r²SCAN predicts that triclinic F3 Ge3 O4 P1 (space group P1, triclinic) has a cell volume per atom of 16.3 Å³ per atom.

r²SCAN gives rhombohedral F6 Fr1 Os1 (space group R-3m, rhombohedral) (-1% isotropic strain within the (10-10) plane) (remark: without LO-TO splitting) a highest optical phonon frequency at Γ of 676 cm⁻¹.

r²SCAN predicts that trigonal Cd3 S1 Te3 Zn1 (space group P3m1, trigonal) has a computed bandgap energy of 0.47 eV.

PET-OMat-S+D3(BJ) (machine-learned potential) gives trigonal Hg1 Mg3 Se3 Te1 (space group P3m1, trigonal) (ε_biax = +2.4% in the (11-20) plane, all other strains zero) (remark: without LO-TO splitting) a highest optical phonon frequency at Γ of 283 cm⁻¹.

r²SCAN predicts that orthorhombic Nb1 O4 Sc1 (space group Cmc2_1, orthorhombic) has a computed bandgap energy of 3.54 eV. In the lab, Nb1 O4 Sc1 (monoclinic wolframite-type, P2/c) shows a band gap of 4.8 eV (powder, UV-vis diffuse reflectance).

PBEsol gives tetragonal P1 Ta1 (space group I4_1md, tetragonal) (uniaxial [001] strain of -3.6%) an E(ε) − E(0) of 15.79 meV per atom and a longitudinal stress in uniaxial tension (+) or compression (−) of -9.085 GPa.

PET-MAD-S 1.6 (machine-learned potential) gives tetragonal Ga1 Li1 S2 (space group I-42d, tetragonal) a cell volume per atom of 20.0 Å³ per atom. In experiments on Ga1 Li1 S2 (Pna21), the volume is 20.01 Å³/atom (diffraction).

PBEsol gives rhombohedral O6 Pb2 Ru1 Sr1 (space group R-3, rhombohedral) (remark: without LO-TO splitting) a highest optical phonon frequency at Γ of 666 cm⁻¹.

PBEsol+D3 predicts that trigonal Ca1 Mg2 Te3 (space group P-3m1, trigonal) has a computed bandgap energy of 1.05 eV.

HSE06 predicts that tetragonal As2 Ga4 P1 Sb1 (space group P-42m, tetragonal) (same cell size and shape as Al4PAs2Sb) has a computed bandgap energy of 0.86 eV.

HSE06 predicts that B19 WIr (+1.5% isotropic strain within the (100) plane) has a cell volume per atom of 15.0 Å³ per atom. In experiments on unstrained WIr (Pmma), the volume is 14.78 Å³/atom (diffraction).

RPA@r²SCAN gives VPtAl (space group F-43m) a ΔHf of -0.57 eV/atom.

r²SCAN predicts that trigonal Cd2 Hg1 Mg3 S6 (space group P3m1, trigonal) has a cell volume per atom of 24.1 Å³ per atom.

TASK predicts that hexagonal Cs1 Li1 S1 (space group P6_3/mmc, hexagonal) has an effective mass of electrons of 0.57 mₑ.

AM05 predicts that cubic Fe1 V3 (space group Pm-3n, cubic) has a near-Fermi-level density of states (DOS, window half-width ≈ 0.2 eV) of 0.791 states/eV per atom.

vdW-DF-cx gives TiNi2As2 (space group P-3m1) a near-Fermi-level density of states (DOS, window half-width ≈ 0.2 eV) of 0.775 states/eV per atom.

HISS+SOC gives Ta3WMo2 (space group P4/mmm) a computed bandgap energy of 0.00 eV.

PBEsol predicts that SrMgCu2Si2 (space group P-3m1) has a basal-plane ρλ of 13.32 10⁻¹⁶ Ω m², a ρ0 × λ (∥ c) of 17.39 10⁻¹⁶ Ω m², a Poisson's ratio (Hill) of 0.221, a vL (polycrystal) of 5.682 km/s, an aggregate shear-wave velocity VS of 3.400 km/s and a Debye characteristic temperature from elastic data of 428.7 K.

r²SCAN gives monoclinic Ge1 Pt5 (space group C2/m, monoclinic) a near-Fermi-level density of states (DOS, window half-width ≈ 0.2 eV) of 0.789 states/eV per atom.

PBEsol predicts that tetragonal Ag1 F1 Pb1 Se1 (space group P4/nmm, tetragonal) (-1% isotropic strain within the (001) plane) has a static dielectric constant ε0 of 58.0.

SevenNet-0 (machine-learned potential) gives triclinic Cd2 S3 Se1 Zn2 (space group P1, triclinic) a lowest optical phonon frequency at Γ (imaginary shown as negative) of 41.77 cm⁻¹.

PBEsol gives Hf2V2CN3 (space group Cmmm) a ΔHf of -1.29 eV/atom.

PET-OMat-S (machine-learned potential) predicts that ZrTa2Rh9 (space group P-3m1) (-1% uniaxial strain along [11-20]) (remark: without LO-TO splitting) has a highest optical phonon frequency at Γ of 242 cm⁻¹.

r²SCAN predicts that tetragonal Cu1 Ga1 Ni2 (space group I4/mmm, tetragonal) has a cell volume per atom of 11.3 Å³ per atom.